Compound & Space group & Case & Functional & Remark & Result & measured \\
\hline
monoclinic Se3Cl2 & P21/c & -2.4% uniaxial strain along [100] & r²SCAN+D3(BJ) & - & mean electron mass 0.82 electron masses & - \\
scheelite-type zirconium germanate & - & +1.5% uniaxial strain along [001] & GGA-PBE & - & computed band gap 3.9 eV & - \\
lonsdaleite germanium & - & -0.75% biaxial strain in the (0001) plane & GGA-PBEsol & - & lattice constant a 3.977 Å; lattice constant c 6.624 Å; density 5.316 g/cm³; mean distance to the nearest neighbour 2.446 Å; shortest distance from Ge to its first shell of neighbours 2.446 Å; longest distance from Ge to its first shell of neighbours 2.470 Å & Ge (P63/mmc): a = 3.986, c = 6.577 Å (nanostructure, synchrotron X-ray diffraction); unstrained Ge (diamond, Fd-3m): density = 5.32 g/cm³ (298 K) \\
cubic AuCo4GaS8 & F-43m & - & GGA-PBEsol & - & computed smallest direct gap 0.508 eV & - \\
hexagonal SnGe & P63/mmc & - & GGA-PBE & - & density of states within about 0.2 eV of the Fermi level 0.520 states/eV per atom; mean Fermi velocity 9.757 10⁵ m/s; shear modulus (Hill average) 14.54 GPa; Young's modulus (Hill average) 39.54 GPa; energy relative to the wurtzite structure 153.6 meV/atom; Poisson's ratio (Hill average) 0.360 & - \\
C15 ScAl2 & Fd-3m & -0.75% uniaxial strain along [111] & GGA-PBE & - & density of states within about 0.2 eV of the Fermi level 0.608 states/eV per atom; energy relative to the unstrained cell 0.515 meV/atom; uniaxial stress, positive in tension -1.188 GPa & - \\
trigonal Fe2Ni & P-3m1 & - & LDA & - & net moment 0.0 μB per atom & - \\
cubic SRO & Pm-3m & at 5 GPa & GGA-PBE & - & net moment 0.3 μB per atom & SrRuO3 (orthorhombic distorted perovskite (GdFeO3 type), Pnma) at ambient pressure: saturation moment per atom = 0.28 μB (high-field magnetization) \\
monoclinic TiMoCN & Cm & -2.4% biaxial strain in the (001) plane & LDA & - & volume 10 Å³ per atom & - \\
cubic CdV2Se4 & Fd-3m & on the lattice of CdCr2Se4 & GGA-PBEsol & - & net moment 0.6 μB per atom & - \\
rhombohedral BaAl2ZrO6 & R32 & - & GGA-PBE & - & mean electron mass 1.05 electron masses & - \\
orthorhombic LiFe5F12 & Cmmm & - & PBE+U & - & net moment 0.3 μB per atom & - \\
Cr2SSe & P4mm & - & rev-vdW-DF2 & - & volume 18 Å³ per atom & - \\
monoclinic Na3WN3 & Cc & +1.5% biaxial strain in the (010) plane, other dimensions held & GGA-PBE & - & computed band gap 1.7 eV & - \\
rhombohedral TaNbCN & R3m & - & GGA-PBE & - & volume 11 Å³ per atom & - \\
orthorhombic PbBiO2Cl & Cmcm & - & LDA & - & volume 18 Å³ per atom & volume = 19.49 Å³/atom (diffraction) \\
SnF4 & I4/mmm & -1.6% biaxial strain in the (001) plane & rev-vdW-DF2 & doubtful & hole mass (harmonic mean over directions) 3.026 m_e & - \\
orthorhombic HfZr2Ni3 & Amm2 & +2.4% uniaxial strain along [100] & PET-OMat-S (machine-learned potential) & - & volume 17 Å³ per atom & - \\
Zn2Sn2P3As & C2 & +2% biaxial strain in the (010) plane, other dimensions held & GLLB-SC & - & mean electron mass 0.06 electron masses & - \\
hexagonal Ge3Si3N8 & P-6 & +2% biaxial strain in the (0001) plane, other dimensions held & GGA-PBE & without LO-TO splitting & top optical phonon 911 cm⁻¹ & - \\
monoclinic FeMgO2 & C2/m & - & LDA & not the ground state & net moment 0.0 μB per atom & - \\
Al2TeSe & R3m & - & PBE+D3(BJ) & doubtful & mean electron mass 0.39 electron masses & - \\
orthorhombic Zn2CdO3 & Cmc21 & +3% biaxial strain in the (001) plane, other dimensions held & HSE06@PBE & - & computed band gap 1.8 eV & - \\
orthorhombic IrNiSi2 & Pmm2 & +2% biaxial strain in the (001) plane & GGA-PBEsol & - & volume 13 Å³ per atom & - \\
cubic scandium antimonide (ScSb) & Fm-3m & on the lattice of ScSe & LDA & - & bulk modulus 173 GPa & - \\
In3GaP3Sb & Pm & - & GGA-PBEsol & without LO-TO splitting & top optical phonon 320 cm⁻¹ & - \\
hexagonal Ta3AlC2 & P63/mmc & - & GGA-PBE & - & volume 13 Å³ per atom & volume = 13.18 Å³/atom (293 K, diffraction) \\
hcp Ru & P63/mmc & - & GGA-PBE & - & volume 14 Å³ per atom & volume = 13.55 Å³/atom (diffraction) \\
orthorhombic Al3P2As & Imm2 & - & GFN1-xTB (tight binding) & - & volume 21 Å³ per atom & - \\
tetragonal gadolinium cuprate (Gd2CuO4) & I4/mmm & - & GGA-PBE & - & volume 13 Å³ per atom & volume = 12.85 Å³/atom (diffraction) \\
trigonal GeBi2Sb2Te7 & P3m1 & -1.6% biaxial strain in the (0001) plane & optB88-vdW & - & mean electron mass 0.13 electron masses & - \\
tetragonal BaPbNb2O6 & P4/mmm & - & vdW-DF-C09 & doubtful: it includes the strain energy of another functional's geometry & energy of formation -2.7 eV per atom & - \\